Computed values

PBE run on GeScInTe4 [F222] finished: cell volume per atom = 30.6 Å³ per atom
rigid-ion Morse (force field) run on ScAlO3 [R3c], pressure: 6 GPa finished: cell volume per atom = 9.8 Å³ per atom [measured: ScAlO3 (Pnma) at ambient pressure: volume 9.30 Å³/atom (293 K, diffraction)]
PBE+U run on Mo2WS9 [P-3m1] finished: cell volume per atom = 25.7 Å³ per atom
PBEsol run on pyrochlore Y2Mn2O7, under biaxial strain of +1.5% in the (001) plane finished: cell volume per atom = 11.1 Å³ per atom [measured: unstrained Y2Mn2O7 (Fd-3m): volume 11.03 Å³/atom (diffraction)]